Simulation summary

tetragonal Ir1 Mg1 Zn2 in I4/mmm was studied in r2SCAN meta-GGA, where its atomic volume equals 14.3 Å³/atom.
tetragonal Fe6 Pt1 Rh1 in P4/mmm was studied in r2SCAN meta-GGA, where its atomic volume equals 12.8 Å³/atom.
Within r2SCAN meta-GGA, tetragonal Au3 Cu1 in I4/mmm is found to have an atomic volume of 16.1 Å³/atom. Experiment gives Au3 Cu1 (Pm-3m) a volume of 17.07 Å³/atom (diffraction).
orthorhombic Ag5 Mg6 Sn1 in Immm was studied in r2SCAN meta-GGA, where its atomic volume equals 18.8 Å³/atom.
cubic Al2 Ba3 Cl2 O5 in I213 was studied in r2SCAN meta-GGA, where its atomic volume equals 19.3 Å³/atom.
Within r2SCAN+rVV10, hexagonal Ba1 Bi1 Pd1 in P63/mmc is found to have an atomic volume of 31.1 Å³/atom.
tetragonal C4 Sc1 Ta4 in I4/m was studied in r2SCAN meta-GGA, where its atomic volume equals 12.5 Å³/atom.
Ca3PtSn3Bi2 in P-62m was studied in r2SCAN+rVV10, where its atomic volume equals 27.4 Å³/atom.
monoclinic Ca7 N9 Si2 Ta1 in P21/m was studied in r2SCAN meta-GGA, where its atomic volume equals 14.0 Å³/atom.
Within r2SCAN meta-GGA, V2NiPt6 in Fmmm is found to have an atomic volume of 14.3 Å³/atom.
Within r2SCAN meta-GGA, tetragonal Ga2 Ge1 Sc1 in P4/mmm is found to have an atomic volume of 17.4 Å³/atom.
Within r2SCAN+rVV10, monoclinic Cl8 Cs2 Sr3 in C2/m is found to have an atomic volume of 38.8 Å³/atom.
Within r2SCAN+rVV10, Li3Pb2Cl7 in Cmc21 is found to have an atomic volume of 24.1 Å³/atom.
monoclinic Mg11 Pt1 Y1 in C2/m was studied in r2SCAN meta-GGA, where its atomic volume equals 21.9 Å³/atom.
trigonal Ba3 La2 Nb2 O15 Ti2 in P-3m1 was studied in r2SCAN meta-GGA, where its atomic volume equals 13.4 Å³/atom.
tetragonal Cu4 Ga3 La2 Mg1 in P-4m2 was studied in r2SCAN meta-GGA, where its atomic volume equals 18.9 Å³/atom.
monoclinic Cl1 K4 Np1 O10 S2 in P2/c was studied in r2SCAN+U, where its atomic volume equals 17.7 Å³/atom.
hexagonal B2 Co6 Sn5 in P-62m was studied in r2SCAN meta-GGA, where its atomic volume equals 13.9 Å³/atom.
Within r2SCAN meta-GGA, tetragonal Ga1 In1 Sn2 in P4/mmm is found to have an atomic volume of 24.8 Å³/atom.
Within r2SCAN meta-GGA, Pd7In in I4/mmm is found to have an atomic volume of 15.4 Å³/atom.
Within r2SCAN meta-GGA, rhombohedral Al4 Pd1 Pt3 in R3 is found to have an atomic volume of 14.5 Å³/atom.
tetragonal Ca4 Cu1 In3 in P4/mmm was studied in r2SCAN meta-GGA, where its atomic volume equals 26.8 Å³/atom.
CrSb2Se4 in C2/m was studied in r2SCAN+rVV10, where its atomic volume equals 25.5 Å³/atom.
Within r2SCAN+U+rVV10, Tl3TiBr6 in P21/c is found to have an atomic volume of 32.2 Å³/atom.
orthorhombic In2 La1 S4 in Cmcm was studied in r2SCAN meta-GGA, where its atomic volume equals 23.3 Å³/atom.
hexagonal Co3 Ru1 in P-6m2 was studied in r2SCAN meta-GGA, where its atomic volume equals 11.6 Å³/atom.
Within r2SCAN meta-GGA, tetragonal Au2 Mg1 Pt5 in I4/mmm is found to have an atomic volume of 15.8 Å³/atom.
Within r2SCAN meta-GGA, rhombohedral Au2 Ba1 Mg2 Sn2 in R-3m is found to have an atomic volume of 25.1 Å³/atom.
Within r2SCAN meta-GGA, monoclinic P1 Te5 Ti4 in C2/m is found to have an atomic volume of 23.7 Å³/atom.
Within r2SCAN+rVV10, monoclinic Cl2 Cs1 I1 Sn1 in P21/m is found to have an atomic volume of 37.5 Å³/atom.
orthorhombic Mg6 Pd1 Rh5 in Cmmm was studied in r2SCAN meta-GGA, where its atomic volume equals 14.9 Å³/atom.
Within r2SCAN meta-GGA, orthorhombic Cu1 Ir2 Ni3 in Fddd is found to have an atomic volume of 12.1 Å³/atom.